Simulation summary

PET-OMat-S (machine-learned potential) gives discandium carbide [P$\bar{3}$m1] ((0001) biaxial strain, ε = +0.5%) (remark: without LO-TO splitting) a highest zone-center phonon frequency of 444 cm⁻¹.

PBEsol predicts that AuLaSe$_2$ [Pnnm] has a hole mass (harmonic mean over directions) of 0.639 m_e, a shear modulus (Hill average) of 14.19 GPa, a Young's modulus (Hill average) of 38.44 GPa, a Poisson's ratio (Hill average) of 0.354 and a longitudinal speed of sound in a polycrystal of 2.891 km/s.

HSE06 gives VNiSi [C2/m] a formation energy of -0.46 eV per atom.

PBEsol predicts that ordered Mg$_{0.25}$Cd$_{0.75}$S [P3m1] has a computed band gap of 1.42 eV.

r²SCAN gives GaIn$_3$LuN$_5$ [R3m] a formation energy of -0.48 eV per atom.

PBEsol gives I$_3$Mg$_3$P [Pm] a shear modulus (Hill average) of 8.29 GPa, a Young's modulus (Hill average) of 21.74 GPa, a Poisson's ratio (Hill average) of 0.311, a longitudinal speed of sound in a polycrystal of 2.981 km/s and a transverse speed of sound in a polycrystal of 1.562 km/s.

PBEsol gives As$_2$BeSi [Pna2$_1$] (remark: doubtful) a static dielectric constant of 11.7.

PBEsol gives HfS$_6$TiZr [P3m1] (remark: doubtful: it includes the strain energy of another functional's geometry) a formation energy of -1.50 eV per atom.

HSEsol gives Al$_3$As$_3$BiIn [Pm] a computed smallest direct gap of 0.728 eV.

vdW-DF gives F$_6$FeSn [R$\bar{3}$] a net magnetic moment of 0.51 μB per atom.

r²SCAN gives Al$_3$AsPSb [C222] (-1% uniaxial deformation along [010]) a computed smallest direct gap of 1.449 eV.

HSE12 gives In$_2$NiZr$_6$ [P$\bar{6}$2m] a computed band gap of 0.00 eV.

PBEsol+SOC gives MnO$_2$Zn [P$\bar{4}$m2] (remark: doubtful: it includes the strain energy of another functional's geometry) an energy of mixing from ZnO and MnO in the F-43m structure of -26.54 meV/atom.

r²SCAN predicts that AgAuInPd [Pmmm] has an electron-phonon coupling constant λ of 0.370 and an electrons' mean free path at 300 K of 11.57 nm.

HSE12s predicts that Al$_3$Ge$_2$PtZr$_3$ [P$\bar{6}$2m] has a computed band gap of 0.00 eV.

PBEsol predicts that ordered Ba$_{0.75}$Sr$_{0.25}$ [Fm$\bar{3}$m] has an electron-phonon coupling constant λ of 0.287 and an electrons' mean free path at 300 K of 7.265 nm.

PET-OMat-S (machine-learned potential) predicts that HfMoVN3 [Imm2] has a lowest optical phonon at the zone centre (negative if imaginary) of -200.8 cm⁻¹.

HSE06 predicts that MgHg2Zn2Se5 [Imm2] (remark: without LO-TO splitting) has a highest zone-center phonon frequency of 314 cm⁻¹.

rVV10 predicts that AlInS$_6$Zn$_3$ [R3m] has a formation energy of -0.85 eV per atom.

HSEsol gives ordered Ti$_2$BiSb$_{2.5}$As$_{0.5}$ [Amm2] ((010) biaxial strain, ε = +2.4%) a computed band gap of 0.00 eV.

MACE-MPA-0 (machine-learned potential) predicts that MoSi2-type AlCr$_2$ ((110) biaxial strain, ε = -1.6%) (remark: without LO-TO splitting) has a highest zone-center phonon frequency of 365 cm⁻¹.

PBEsol gives CrFeNb$_6$V$_4$ [C2/m] (remark: doubtful) a lattice constant a of 8.679 Å and a lattice constant c of 6.976 Å.

In experiments on ZrN (Fm-3m), the electron–phonon coupling constant is 0.627 (by McMillan's formula from the critical temperature). r²SCAN predicts that rock-salt ZrN [Fm-3m] has an electron-phonon coupling constant λ of 0.839 and an electrons' mean free path at 300 K of 4.782 nm.

HSE06 gives ordered Mg$_{0.75}$Zn$_{0.25}$O [R$\bar{3}$m] (under uniaxial strain of -1.5% in the [0001] direction, other dimensions fixed) a computed band gap of 5.35 eV.

r²SCAN gives Al$_4$Cu$_3$Rh [P4/mmm] a lowest optical phonon at the zone centre (negative if imaginary) of 96.43 cm⁻¹.

PBEsol+SOC predicts that CrB-type yttrium monosilicide has a density of states within about 0.2 eV of the Fermi level of 0.543 states/eV per atom and a mean Fermi velocity of 4.274 10⁵ m/s.

Measurements on unstrained MnPt (P4/mmm) find an ordered moment of 4.3 μB (for Mn, atomically ordered). LDA (VWN) gives L10 MnPt (+0.8% uniaxial deformation along [001]) (remark: doubtful: the run may have ended in a false, metastable or unconverged electronic or spin state) a density of states within about 0.4 eV of the Fermi level of 0.635 states/eV per atom and a largest spin moment on one atom of 3.557 μB.

r²SCAN predicts that IrMo$_2$Rh [Pmmm] has a density of states within about 0.2 eV of the Fermi level of 0.467 states/eV per atom and a mean Fermi velocity of 6.332 10⁵ m/s.

LDA predicts that InRbSe [Cmcm] has a computed band gap of 0.00 eV.

optPBE-vdW predicts that AlGeNi [F$\bar{4}$3m] has a formation energy of -0.40 eV per atom.

r2SCAN+D3(BJ)-ATM predicts that Ag$_2$Ba$_2$F$_2$SeTe [P4mm] ((100) biaxial strain, ε = +1.5%) has a volume of 23.9 Å³ per atom.

r2SCAN+rVV10 predicts that Sc$_2$Sn$_2$Te$_5$ [P$\bar{3}$m1] has a formation energy of -0.87 eV per atom.